TiNbN2 in I41/amd, (001) surface, 6.5 Å film by PBE => surface formation energy 1.27 J m⁻²
Ga2 In1 Se3, substitutional germanium on the indium site (site 2 of 2) in a sheet, 16.7% Ge substitution by PBEsol => work function φ 4.14 eV
beta-silicon nitride, substitutional indium on the silicon site, 1 out of 12 by HSE06 (remark: doubtful: the moment doesn't fit the electron count, so bands are partly filled on this k-mesh) => computed width of the largest electronic gap close to E_F 4.940 eV, computed HOMO-LUMO energy gap ΔE_HL 0.000 eV, net spin magnetic moment per cell 0.736 μB, largest local spin magnetic moment μ_spin 0.247 μB [experiment: undoped Si3N4 (amorphous): band gap = 5.0 eV (approximate value)]
(1 0 0) Cs2 I6 Pd1 surface in I4/mmm, tetragonal, film 8.9 angstroms in thickness by HSE06@PBE => computed minimum direct band gap 1.652 eV
ordered Sn₀.₇₅Ge₀.₂₅Se₂ in C2/m, monoclinic, neutral vacancy on the selenium sublattice (site 1 of 4), vs. pure elements, 24 atoms/cell by PET-OMAD-S (machine-learned potential) (remark: doubtful: it includes the strain energy of another functional's geometry) => ΔE_f 1.20 eV
gold(III) oxide in Fdd2, orthorhombic, substitutional nitrogen on the oxygen site (2-fold site), 8.33% N substitution by PBE => net spin magnetic moment per cell 1 μB, largest local spin magnetic moment μ_spin 0.583 μB
2H-molybdenum disulfide in P6₃/mmc, hexagonal, neutral vacancy on the molybdenum sublattice, periodic cell with 24 atoms by r²SCAN+rVV10 => net spin magnetic moment per cell 1.938 μB, largest local spin magnetic moment μ_spin 0.280 μB
(0 1 0) nickel monosilicide surface in Pmmn, orthorhombic, film 13.1 angstroms in thickness by LDA => work function φ 4.86 eV [experiment: NiSi (Pnma): work function = 4.82 eV]
(0001) 4H-gold surface, film 16.8 angstroms in thickness by PBEsol => work function φ 5.25 eV [experiment: Au (Fm-3m): work function = 5.1 eV (approximate value)]
(1 1 0) Ag1 Cu1 surface in P4/nmm, tetragonal, film 4.0 angstroms in thickness by r²SCAN (remark: doubtful: the k-mesh, or the interpolation on it, may be too coarse) => work function φ 4.57 eV
Ti2C in Fd-3m by PBEsol => near-Fermi-level density of states (DOS, window half-width ≈ 0.4 eV) 0.550 states/eV per atom
Al1 As3 Ga2 in P2₁, monoclinic, neutral aluminum antisite on the arsenic site (next to 1 Al and 3 Ga), periodic cell with 24 atoms by LDA (remark: doubtful) => net spin magnetic moment per cell 0.006 μB
O4 Ta1 W1 in Cmmm, orthorhombic by PBEsol => volume 11.4 Å³ per atom
(1 1 0) zinc-blende copper(I) chloride surface, film 5.6 angstroms in thickness by HSE06 => computed minimum direct band gap 3.192 eV [experiment: bulk CuCl (F-43m): band gap = 3.3 eV]
Nb1 O8 Rb3 in I-42m, tetragonal, substitutional nitrogen on the oxygen site (site 1 of 2), 1 out of 16 by r²SCAN => unit-cell edge length a 7.123 angstrom, c 7.993 angstrom, mean dopant–nearest-neighbour distance 1.376 angstrom, volumetric strain based on volume per atom 1.031 %
ordered Zr₀.₅Ti₀.₅W₆ in Cmmm, orthorhombic by MACE-MPA-0 (machine-learned potential) => volume 16.4 Å³ per atom
Ag1 Ti1 in P4/nmm, tetragonal by WC (remark: doubtful: it includes the strain energy of another functional's geometry) => ΔE_f -0.07 eV per atom [experiment: formation enthalpy = -3.199 kJ/mol (powder, direct synthesis calorimetry)]
C3 Si1 Ti2 W2 in P-3m1, trigonal, substitutional niobium on the tungsten site (6-fold site), 25% Nb substitution by PBEsol => near-Fermi-level density of states (DOS, window half-width ≈ 0.4 eV) 0.373 states/eV per atom
(1 0 0) As1 Ba1 Fe2 P1 surface in I4mm, tetragonal, film 5.8 angstroms in thickness by PBEsol (remark: doubtful) => surface formation energy 1.62 J m⁻²
C1 Ge2 Si3 in Cm, monoclinic, substitutional nitrogen on the carbon site (site 1 of 2), 1 out of 6 by rev-vdW-DF2 (remark: doubtful: it includes the strain energy of another functional's geometry) => ΔE_sub -1.43 eV
(11-20) C1 Hf1 Mo1 N1 surface in P3m1, trigonal, film 8.8 angstroms in thickness by LDA => work function φ 4.29 eV
MgCdZn2S4 in P3m1 by PET-OMat-S (machine-learned potential) => ΔE_f -0.91 eV per atom
ordered Ga₀.₆Al₀.₄P₀.₆As₀.₄ in R3m, rhombohedral by LDA (remark: without LO-TO splitting) => ω_max(Γ) 450 cm^-1
Ni2Cu3 in C2/m, (100) surface, 3.6 Å film by LDA (remark: doubtful: it includes the strain energy of another functional's geometry) => surface formation energy 2.85 J m⁻²